DFT results

Task: estimate the GGA-PBEsol result for HfMo in #67 (remark: without LO-TO splitting).
Answer: top optical phonon 229 cm-1

Q: What does optB86b-vdW give for NaAgCdPbO4 in #82?
A: The density of states within about 0.2 eV of the Fermi level is 0.413 states/eV per atom.

In the lab, unstrained HgO (Pnma) shows a volume of 16.07 Å³/atom (diffraction).
Q: What does r²SCAN+D3(BJ) give for montroydite (HgO) in #62 ((001) in-plane biaxial strain of -2%)?
A: The volume is 16.0 Å³/atom.

Task: estimate the PET-MAD-S 1.6 (machine-learned potential) result for CaInAlS4 in #63.
Answer: energy of formation -1.44 eV/atom

Task: estimate the GGA-PBEsol result for GaAl2As3 in #44 (at 1 GPa).
Answer: volume 22.7 Å³/atom

Q: What does DFT-LDA give for HfAuZnIn in F-43m?
A: The volume is 17.7 Å³/atom.

Task: estimate the TPSS result for CsCa4As3 in #123.
Answer: hole mass (harmonic mean over directions) 0.473 m_e

Task: estimate the r²SCAN result for LaScGe2O7 in C2.
Answer: energy of formation -2.78 eV/atom

Task: estimate the HSE result for Mo3W5 in #65.
Answer: calculated band gap 0.00 eV

Task: estimate the r²SCAN result for Sc2HfInC in P4/mmm (+1% uniaxial strain along [110]) (remark: without LO-TO splitting).
Answer: top optical phonon 538 cm-1

Q: What does rVV10 give for Ge3SeS5 in P3m1 (on the lattice of Pt3SeS5)?
A: The lowest optical phonon at the zone centre (negative if imaginary) is 36.88 cm⁻¹.

Q: What does MACE-MPA-0 (machine-learned potential) give for Zr2PtNiGe2 in #160?
A: The lowest optical phonon at the zone centre (negative if imaginary) is 90.49 cm⁻¹.

Q: What does PET-OMAD-S (machine-learned potential) give for NaLiH2S2 in #5?
A: The bulk modulus is 18 GPa.

Q: What does GGA-PBEsol give for InSbO4 in #63?
A: The lowest optical phonon at the zone centre (negative if imaginary) is 92.31 cm⁻¹.

Task: estimate the HSE06+D3(BJ) result for H2InIBr4 in P1.
Answer: highest zone-centre vibration of the computed cell 2179 cm⁻¹ and energy of mixing from H2InI5 and H2InBr5 in the P1 structure 13.76 meV/atom

Q: What does BEEF-vdW give for As2OS2 in Cmc21 (remark: doubtful: it relaxed to a cell whose proportions differ from the given one's by over 8%)?
A: The energy of formation is -0.42 eV/atom.

As measured, unstrained LiH (Fm-3m) has a highest zone-centre phonon of 590.4 cm⁻¹ (zone-centre TO phonon).
Q: What does r²SCAN+D4 give for LiH in #160 ((0001) in-plane biaxial strain of -3%) (remark: without LO-TO splitting)?
A: The top optical phonon is 1217 cm-1.

Task: estimate the GGA-PBEsol result for NbIrNiZn in I-4m2.
Answer: resistivity times mean free path, ρλ (in the basal plane) 62.20 10⁻¹⁶ Ω m² and Poisson's ratio (Hill average) 0.364

Q: What does DFT-LDA give for MnRh2Al3 in P4/mmm (-0.75% biaxial strain in the (001) plane)?
A: The density of states within about 0.2 eV of the Fermi level is 0.493 states/eV per atom, the spin polarisation near the Fermi level is -65.39 %, the largest spin moment on one atom is 1.460 μB, the energy relative to the unstrained cell is 1.719 meV/atom and the mean in-plane stress, positive in tension is -2.704 GPa.

Q: What does HISS give for SrCaAuAg in #216?
A: The calculated band gap is 0.00 eV.

Q: What does AM05 give for VPdS2 in P-6m2?
A: The volume is 15.2 Å³/atom.

Q: What does DFT-LDA give for SrCaSi4 in #164?
A: The density of states within about 0.2 eV of the Fermi level is 0.225 states/eV per atom.

Q: What does r²SCAN give for SrCd2O3 in #71?
A: The energy of formation is -1.77 eV/atom.

In experiments on NbO2F (alloy, Pm-3m), the band gap is 3.1 eV (diffuse reflectance).
Task: estimate the PBEsol+DMFT result for NbO2F in Cc.
Answer: calculated band gap 3.66 eV

Q: What does AM05 give for ZnWO4 in P2/c?
A: The calculated band gap is 2.82 eV.

Task: estimate the GGA-PBEsol result for TaMoIr10 in #12.
Answer: lowest optical phonon at the zone centre (negative if imaginary) 99.32 cm⁻¹

Task: estimate the HSEsol result for ZrScFePd in #139 (remark: doubtful).
Answer: highest zone-centre vibration of the computed cell 252.0 cm⁻¹ and energy of mixing from Zr2FePd and Sc2FePd in the P4/mmm structure -50.78 meV/atom

Task: estimate the MACE-MPA-0 (machine-learned potential) result for Sn4SiGe5 in #44 ((010) in-plane biaxial strain of -3%).
Answer: energy relative to the unstrained cell 13.29 meV/atom and mean in-plane stress, positive in tension -2.613 GPa

Experimentally, BaSiN2 (Cmce) has an optical gap of 4.1 eV (roughly, at an unstated temperature).
Q: What does GW (G0W0@r²SCAN) give for BaSiN2 in I-42d?
A: The calculated smallest direct gap is 3.718 eV.

Task: estimate the SOGGA result for Pd2AuSn2 in #156.
Answer: energy of formation -0.45 eV/atom

Task: estimate the PET-OMAD-S (machine-learned potential) result for InCdBiBr5Cl in #1.
Answer: transverse speed of sound in a polycrystal 1.074 km/s and elastic Debye temperature 110.9 K

Task: estimate the GGA-PBEsol result for Sc5C3N in #186 (under +3% shear between [0001] and [1-100]).
Answer: energy relative to the unstrained cell 0.865 meV/atom and shear stress 0.970 GPa